As measured, undoped NiO (R-3m) has a band gap of 4.0 eV (powder, O K-edge x-ray emission and absorption). Calculations on Ge substituting for O in NiO (space group R-3m) (1 in 32) with HSE06+SOC (remark: doubtful) yield a computed largest energy gap near the Fermi level of 1.534 eV and a computed E<sub>gap</sub> (HOMO-LUMO) of 1.534 eV.
With HSE06, we obtain for In<sub>5</sub>ScCN<sub>5</sub> (space group No. 1) (pair in the close arrangement) a computed largest energy gap near the Fermi level of 1.042 eV and a computed E<sub>gap</sub> (HOMO-LUMO) of 1.042 eV.
With PBE0-1/3, we obtain for Sb on the Pb site (SbPb) in PbBrI (space group No. 62) (sublattice concentration 1/8) (remark: doubtful) a computed largest energy gap near the Fermi level of 2.795 eV.
Calculations on LiK<sub>2</sub>BO<sub>3</sub> (space group No. 5) with HSE06 yield a computed largest energy gap near the Fermi level of 5.531 eV and a computed E<sub>gap</sub> (HOMO-LUMO) of 5.531 eV.
Experiment gives CuScO2 (phase not stated) a band gap of 3.5 eV. With PBE0, we obtain for hexagonal delafossite CuScO<sub>2</sub> a computed largest energy gap near the Fermi level of 4.457 eV and a computed E<sub>gap</sub> (HOMO-LUMO) of 4.457 eV.
With HSEsol, we obtain for neutral Li at an interstitial site (Li<sub>i</sub>) in BiScBa<sub>2</sub>O<sub>6</sub> (space group No. 148) (supercell size: 30 atoms) (remark: doubtful) a computed largest energy gap near the Fermi level of 1.976 eV and a net spin magnetization integrated over the cell of 1 μ_B.
Calculations on Hg on the Zn site (HgZn) in ordered ZnSnAs<sub>1.5</sub>Sb<sub>0.5</sub> (space group No. 5) (sublattice concentration 1/8) with HSE06 yield a computed largest energy gap near the Fermi level of 0.332 eV and a computed E<sub>gap</sub> (HOMO-LUMO) of 0.332 eV.
In experiments on ZnSiP2 (chalcopyrite, I-42d), the band gap is 2.13 eV (300 K, pseudodirect, undoped). Calculations on Mg on the Si site (MgSi) in chalcopyrite ZnSiP<sub>2</sub> (sublattice concentration 1/10) with HSE06 yield a computed largest energy gap near the Fermi level of 1.977 eV and a computed E<sub>gap</sub> (HOMO-LUMO) of 0.000 eV.
With SOGGA, we obtain for TiSr<sub>5</sub>BaO<sub>8</sub> (space group No. 1) (pair in the close arrangement) a computed largest energy gap near the Fermi level of 2.849 eV and a computed E<sub>gap</sub> (HOMO-LUMO) of 2.849 eV.
With GW (G0W0@r2SCAN), we obtain for Al substituting for Ga in Sr2ScGaO5 (space group Cm) (1 in 4) a computed largest energy gap near the Fermi level of 4.684 eV and a computed E<sub>gap</sub> (HOMO-LUMO) of 4.684 eV.
Calculations on ordered Hf<sub>0.5</sub>Zr<sub>0.5</sub>GeO<sub>4</sub> (space group No. 6) with revTPSS yield a computed largest energy gap near the Fermi level of 2.288 eV and a computed E<sub>gap</sub> (HOMO-LUMO) of 2.288 eV.
Calculations on Mn substituting for Co (site 1 of 2) in YCo3O6 (space group C2/m) (1 in 9) with HSE06 (remark: doubtful) yield a computed largest energy gap near the Fermi level of 2.548 eV.
Calculations on Ti substituting for Al in GaAlSb2 (space group I-42d) (1 in 10) with HSE06 yield a computed largest energy gap near the Fermi level of 1.258 eV, a computed E<sub>gap</sub> (HOMO-LUMO) of 1.258 eV, a net spin magnetization integrated over the cell of 1 μ_B and a maximum local spin moment of 1.005 μ_B.
Measurements on W0.5Mo0.5Se2 (monolayer, P63/mmc) find an optical gap of 1.57 eV (monolayer, 300 K, photoluminescence). Calculations on ordered W<sub>0.5</sub>Mo<sub>0.5</sub>Se<sub>2</sub> (space group No. 187) with HISS yield a computed largest energy gap near the Fermi level of 1.458 eV and a computed E<sub>gap</sub> (HOMO-LUMO) of 1.458 eV.
Calculations on a neutral V vacancy in Ta2VO6 (space group C2/m) (36-atom cell) with GW (G0W0@r2SCAN) (remark: doubtful) yield a computed largest energy gap near the Fermi level of 2.291 eV.
Calculations on In<sub>2</sub>NP (space group No. 156) with PBE0 (remark: doubtful) yield a computed largest energy gap near the Fermi level of 0.455 eV and a computed E<sub>gap</sub> (HOMO-LUMO) of 0.455 eV.
With r2SCAN+D3(BJ)-ATM, we obtain for ordered MoSSe<sub>0.75</sub>Te<sub>0.25</sub> (space group No. 1) a computed largest energy gap near the Fermi level of 0.659 eV and a computed E<sub>gap</sub> (HOMO-LUMO) of 0.659 eV.
Calculations on S on the Se site (SSe) (next to 3 Cd and 3 Pb) in CdPb<sub>4</sub>Se<sub>2</sub>Te<sub>3</sub> (space group No. 8) (sublattice concentration 1/6) with LDA yield a computed largest energy gap near the Fermi level of 0.431 eV and a computed E<sub>gap</sub> (HOMO-LUMO) of 0.431 eV.
With HSE06, we obtain for Ge on the Ta site (GeTa) in Ta<sub>2</sub>Ba<sub>4</sub>O<sub>9</sub> (space group No. 176) (sublattice concentration 1/4) a computed largest energy gap near the Fermi level of 4.257 eV, a computed E<sub>gap</sub> (HOMO-LUMO) of 0.530 eV, a net spin magnetization integrated over the cell of 1 μ_B and a maximum local spin moment of 0.242 μ_B.
Calculations on a neutral S monovacancy (VS) in ordered Hg<sub>0.75</sub>Zn<sub>0.25</sub>S (space group No. 215) (supercell size: 32 atoms) with r2SCAN+SOC yield a computed largest energy gap near the Fermi level of 1.248 eV and a computed E<sub>gap</sub> (HOMO-LUMO) of 1.248 eV.
Calculations on neutral H at an interstitial site (H<sub>i</sub>) in ordered PbS<sub>0.2</sub>Se<sub>0.6</sub>Te<sub>0.2</sub> (space group No. 107) (supercell size: 30 atoms) with HSE06 yield a computed largest energy gap near the Fermi level of 0.838 eV and a computed E<sub>gap</sub> (HOMO-LUMO) of 0.000 eV.
Calculations on Sb on the Te site (SbTe) (site 1 of 4) in ordered GeS<sub>0.25</sub>Te<sub>0.75</sub> (space group No. 8) (sublattice concentration 1/12) with EV93 yield a computed largest energy gap near the Fermi level of 0.333 eV and a computed E<sub>gap</sub> (HOMO-LUMO) of 0.000 eV.
With r2SCAN+D4, we obtain for a neutral Mg-on-Ga antisite (MgGa) (site 1 of 2) in Ga<sub>2</sub>MgSe<sub>2</sub>Te<sub>2</sub> (space group No. 1) (supercell size: 35 atoms) a computed largest energy gap near the Fermi level of 2.068 eV and a computed E<sub>gap</sub> (HOMO-LUMO) of 0.000 eV.
Measurements on undoped SnS2 (hexagonal, P-3m1) find a band gap of 2.3 eV. Calculations on Zr on the Sn site (ZrSn) in 2H-SnS<sub>2</sub> (sublattice concentration 1/9) with HSE06 yield a computed largest energy gap near the Fermi level of 1.999 eV and a computed E<sub>gap</sub> (HOMO-LUMO) of 1.999 eV.
Calculations on I on the Br site (IBr) in Sr<sub>3</sub>AsClBr<sub>2</sub> (space group No. 123) (sublattice concentration 1/8) with M11 yield a computed largest energy gap near the Fermi level of 6.508 eV and a computed E<sub>gap</sub> (HOMO-LUMO) of 6.508 eV.
Experimentally, Al0.5In0.5N (alloy, wurtzite, P63mc) has an optical gap of 2.56 eV (film, sputtered on sapphire, degenerate n-type 10^20-10^21 cm-3, Burstein-Moss shifted). With HSE06, we obtain for InAlN2 (space group Pmm2) a computed largest energy gap near the Fermi level of 1.787 eV and a computed E<sub>gap</sub> (HOMO-LUMO) of 1.787 eV.
With HISS, we obtain for Cd on the Al site (CdAl) in beta-TiAl<sub>2</sub>O<sub>5</sub> (sublattice concentration 1/12) a computed largest energy gap near the Fermi level of 3.938 eV, a computed E<sub>gap</sub> (HOMO-LUMO) of 1.295 eV, a net spin magnetization integrated over the cell of 1 μ_B and a maximum local spin moment of 0.290 μ_B.
With HSE06, we obtain for a neutral Se vacancy (site 3 of 3) in Ag2FeGeSe4 (space group Pmn21) (32-atom cell) a computed largest energy gap near the Fermi level of 0.869 eV, a computed E<sub>gap</sub> (HOMO-LUMO) of 0.869 eV, a net spin magnetization integrated over the cell of 0.000 μ_B and a maximum local spin moment of 3.482 μ_B.
With HSE06, we obtain for ordered Mg<sub>0.5</sub>Zn<sub>1.5</sub>SnO<sub>4</sub> (space group No. 44) a computed largest energy gap near the Fermi level of 3.051 eV and a computed E<sub>gap</sub> (HOMO-LUMO) of 3.051 eV.
As measured, KAgCdS2 (alloy, P-3m1) has a band gap of 1.92 eV (diffuse reflectance). Calculations on KAgCdS2 (space group P2/c) with r2SCANh yield a computed largest energy gap near the Fermi level of 2.899 eV and a computed E<sub>gap</sub> (HOMO-LUMO) of 2.899 eV.
As measured, undoped Pb3O4 (red lead, P42/mbc) has a band gap of 2.25 eV. Calculations on Ir on the Pb site (IrPb) (site 1 of 2) in Pb<sub>3</sub>O<sub>4</sub> (space group No. 55) (sublattice concentration 1/12) with HSE06 yield a computed largest energy gap near the Fermi level of 0.913 eV, a computed E<sub>gap</sub> (HOMO-LUMO) of 0.913 eV, a net spin magnetization integrated over the cell of 1 μ_B and a maximum local spin moment of 0.586 μ_B.
Calculations on Hg on the In site (HgIn) (site 1 of 2) in PbIn<sub>2</sub>Br<sub>6</sub> (space group No. 146) (sublattice concentration 1/8) with SCAN+rVV10 yield a computed largest energy gap near the Fermi level of 1.742 eV and a computed E<sub>gap</sub> (HOMO-LUMO) of 0.000 eV.